Calculated properties

| Crystal | Space group | Theory | Remark | Result | measured |
|---|---|---|---|---|---|
| Mn3Cr2Si3O12 | Ia-3d | r2SCAN+U | - | maximum local magnetic moment 4.39 μ_B; μ_0M_s 1.20 T; energy by which FM order is favored over the best competing order 1 meV per magnetic atom | - |
| MnCu3 | Pm-3m | r²SCAN | - | maximum local magnetic moment 3.94 μ_B; μ_0M_s 0.00 T; abs(P(EF)) 0.00 %; energy by which FM order is favored over the best competing order -58 meV per magnetic atom | - |
| ScZr2Si2 | P4/mbm | r²SCAN | the magnetic order is undecided | maximum local magnetic moment 0.18 μ_B; μ_0M_s 0.10 T; abs(P(EF)) 13 % | - |
| Y6NbO12 | R-3 | r²SCAN | - | maximum local magnetic moment 0.16 μ_B; μ_0M_s 0.05 T; abs(P(EF)) 100 %; energy by which FM order is favored over the best competing order 15 meV per magnetic atom | - |
| Fe3O2(O2)3 | R-3m | r²SCAN | the magnetic order is undecided | maximum local magnetic moment 3.65 μ_B; μ_0M_s 0.55 T; abs(P(EF)) 43 %; energy by which FM order is favored over the best competing order -213 meV per magnetic atom | - |
| Fe6Ga2Al | C2/m | r²SCAN | - | maximum local magnetic moment 2.73 μ_B; μ_0M_s 1.58 T; abs(P(EF)) 10 %; energy by which FM order is favored over the best competing order 63 meV per magnetic atom | - |
| NdPd3Si2 | Imma | r²SCAN | 4f moments left out; the magnetic order is undecided | maximum local magnetic moment 0.11 μ_B; μ_0M_s 0.03 T; abs(P(EF)) 1 % | - |
| 2H-TaS2 | - | r2SCAN+rVV10 | the magnetic order is undecided | maximum local magnetic moment 0.30 μ_B; abs(P(EF)) 52 % | - |
| Mg36MoIr17 | P4/mmm | r²SCAN | - | maximum local magnetic moment 2.04 μ_B; μ_0M_s 0.00 T; abs(P(EF)) 0.00 %; energy by which FM order is favored over the best competing order -10 meV per magnetic atom | - |
| YSc2Sn | Cmcm | r²SCAN | - | maximum local magnetic moment 0.30 μ_B; μ_0M_s 0.00 T; abs(P(EF)) 0.00 %; energy by which FM order is favored over the best competing order -16 meV per magnetic atom | - |
| YCoB5O10 | P2_1/c | r2SCAN+U | the magnetic order is undecided | maximum local magnetic moment 2.62 μ_B; μ_0M_s 0.23 T; energy by which FM order is favored over the best competing order 0.0 meV per magnetic atom | - |
| V4Ru5Zn | R-3m | r²SCAN | the magnetic order is undecided | maximum local magnetic moment 0.48 μ_B; μ_0M_s 0.10 T; abs(P(EF)) 52 %; energy by which FM order is favored over the best competing order 4 meV per magnetic atom | - |
| FeCo4Al | C2/m | r²SCAN | - | maximum local magnetic moment 2.99 μ_B; μ_0M_s 1.65 T; abs(P(EF)) 60 %; energy by which FM order is favored over the best competing order 58 meV per magnetic atom | - |
| DyFe4Al8 | I4/mmm | r²SCAN | 4f moments left out | maximum local magnetic moment 1.99 μ_B; μ_0M_s 0.43 T; abs(P(EF)) 46 %; energy by which FM order is favored over the best competing order 5 meV per magnetic atom | - |
| Ag24Mg7TiF48 | P-1 | r²SCAN | the magnetic order is undecided | maximum local magnetic moment 0.53 μ_B; μ_0M_s 0.07 T; abs(P(EF)) 99 %; energy by which FM order is favored over the best competing order 2 meV per magnetic atom | - |
| K2CuP4O12 | Cc | r²SCAN | the magnetic order is undecided | maximum local magnetic moment 0.75 μ_B; μ_0M_s 0.04 T; energy by which FM order is favored over the best competing order 0.0 meV per magnetic atom | - |
| Re2FeGe | I-4m2 | r²SCAN | - | maximum local magnetic moment 2.58 μ_B; μ_0M_s 0.57 T; abs(P(EF)) 30 % | - |
| D03 Fe3Co | Fm-3m | r²SCAN | - | maximum local magnetic moment 2.87 μ_B; μ_0M_s 2.49 T; abs(P(EF)) 21 %; energy by which FM order is favored over the best competing order 289 meV per magnetic atom | Fe3Co (phase not stated): saturation magnetisation 2.504 T (298 K) |
| Mg2VO3 | P-3m1 | HSE | - | maximum local magnetic moment 2.17 μ_B; μ_0M_s 0.00 T; energy by which FM order is favored over the best competing order -284 meV per magnetic atom | - |
| Ba3CrO5 | I4/mcm | r²SCAN | - | maximum local magnetic moment 1.46 μ_B; μ_0M_s 0.00 T; energy by which FM order is favored over the best competing order -2 meV per magnetic atom | - |
| α-CoV2O6 | C2/m | r2SCAN+U+rVV10 | - | maximum local magnetic moment 2.56 μ_B; μ_0M_s 0.00 T; energy by which FM order is favored over the best competing order -1 meV per magnetic atom | ordered moment 4.77 μB (for Co, including a large orbital part, at 4 K, by neutron diffraction, on a powder), saturation moment per atom 0.5 μB (powder, in a saturating field, 2 K, SQUID-VSM) |
| CaCo2P2 | I4/mmm | r²SCAN | - | maximum local magnetic moment 0.73 μ_B; μ_0M_s 0.23 T; abs(P(EF)) 21 %; energy by which FM order is favored over the best competing order 4 meV per magnetic atom | ordered moment 0.32 μB (for Co, by neutron diffraction, on a powder) |
| BaVTeO6 | P-31c | r2SCANh | - | maximum local magnetic moment 0.80 μ_B; μ_0M_s 0.00 T; energy by which FM order is favored over the best competing order -6 meV per magnetic atom | - |
| MnZrO3 | R3c | HSE | - | maximum local magnetic moment 4.17 μ_B; μ_0M_s 0.00 T; energy by which FM order is favored over the best competing order -30 meV per magnetic atom | - |